4H-SrMnO3, under uniaxial strain of +2.4% in the [1-100] direction; GGA-PBE (remark: not the ground state); largest spin moment on one atom: 2.600 μB; vs experimental value: unstrained SrMnO3 (Pm-3m): ordered moment = 2.6 μB (for Mn, 77 K, neutron diffraction)
Cr2SeTe (P-3m1, #164); GGA-PBE; largest spin moment on one atom: 3.451 μB
CuMnF4 (Cmmm); PBE+U; largest spin moment on one atom: 4.610 μB
NaMn2InTe4 (I-42m, #121), under uniaxial strain of +4.5% in the [110] direction; r²SCAN; largest spin moment on one atom: 4.340 μB
BaFe2HfO6 (R3); GGA-PBEsol; largest spin moment on one atom: 3.664 μB
CsRb2Mn2F7 (I4/mmm, #139); r²SCAN; largest spin moment on one atom: 4.600 μB
Ca5V5O14 (P1); PBE+U; largest spin moment on one atom: 2.060 μB
MnPbSnO5 (C2/m, #12); PBE+U; largest spin moment on one atom: 3.070 μB
hexagonal YFeO3 (P63/mmc, #194), biaxial ε_∥ = +3%, (0001) plane; SCAN (remark: not the ground state); largest spin moment on one atom: 4.112 μB
orthorhombic CrVO4 (Cmcm, #63); HSE; largest spin moment on one atom: 2.885 μB; vs experimental value: ordered moment = 2.1 μB (CrVO4 type, for Cr, neutron diffraction)
ScCr4Sb2 (P42nm, #102); GGA-PBE; largest spin moment on one atom: 0.880 μB
NaCuFeO2 (Pnma, #62); PBE+U; largest spin moment on one atom: 3.720 μB